Computed values

the (010) double perovskite Sr2InNbO6 surface (P2_1/c, monoclinic) (film thickness 8.6 Å) was studied in PBEsol, where its computed smallest direct gap equals 2.450 eV.
Within HSE06, the (100) orthorhombic ordered CdS0.4Te0.6 surface (Imm2, orthorhombic) (film thickness 8.8 Å) is found to have a computed smallest direct gap of 2.347 eV.
the (001) monoclinic Rb2MoO2S2 surface (C2/c, monoclinic) (film thickness 4.2 Å) was studied in optB88-vdW, where its computed smallest direct gap equals 2.589 eV.
An isolated sheet of monoclinic Ca2CdI6 (C2/m, monoclinic) (1-layer-thick film) was studied in HSE06+D3, where its computed smallest direct gap equals 3.911 eV.
An isolated sheet of monoclinic ScBr2I (C2/m, monoclinic) (number of layers: 2) was studied in LDA, where its computed smallest direct gap equals 2.485 eV.
Within HSE06, the (010) surface of Ga5NPAs3 (Cm) (5.7 Å film) is found to have a computed smallest direct gap of 1.471 eV.
tetragonal BaGaAlTe4 (P4/nbm, tetragonal) was studied in rev-vdW-DF2, where its computed smallest direct gap equals 1.032 eV.
As measured, bulk InAs0.4Sb0.6 (alloy, F-43m) has an optical gap of 0.1 eV (298 K, approximate composition of gap minimum; may be raised by Moss-Burstein shift, optical absorption). Within HSE06, the (010) orthorhombic ordered InAs0.4Sb0.6 surface (Imm2, orthorhombic) (film thickness 11.2 Å) is found to have a computed smallest direct gap of 0.950 eV.
Within MS1, the (010) surface of Ca2ScBiO6 (P21/c) (8.6 Å film) is found to have a computed smallest direct gap of 1.652 eV.
Within r2SCAN, the (001) orthorhombic Sr2Pb surface (Pnma, orthorhombic) (film thickness 10.1 Å) is found to have a computed smallest direct gap of 0.276 eV.
The (10-10) surface of Al3As2Sb (P63mc) (7.1 Å film) was studied in r2SCAN, where its computed smallest direct gap equals 1.396 eV.
the (110) tetragonal KAuC2 surface (P4/mmm, tetragonal) (film thickness 6.0 Å) was studied in PBEsol, where its computed smallest direct gap equals 2.228 eV.
the (11-20) rhombohedral ordered Hg0.75Zn0.25Se0.5Te0.5 surface (R3m, rhombohedral) (film thickness 6.6 Å) was studied in HISS, where its computed smallest direct gap equals 1.872 eV.
Measurements on bulk BaZrO3 (cubic perovskite, Pm-3m) find a smallest direct gap of 4.86 eV (UV-visible transmittance). the (11-20) rhombohedral BaZrO3 surface (R-3c, rhombohedral) (film thickness 5.9 Å) was studied in r2SCAN, where its computed smallest direct gap equals 4.167 eV.
Within HISS, the (010) monoclinic KAuCl2 surface (C2/m, monoclinic) (film thickness 14.8 Å) is found to have a computed smallest direct gap of 5.550 eV.
Within HISS, an isolated sheet of triclinic Te2As2S (P-1, triclinic) (1-layer-thick film) is found to have a computed smallest direct gap of 1.098 eV.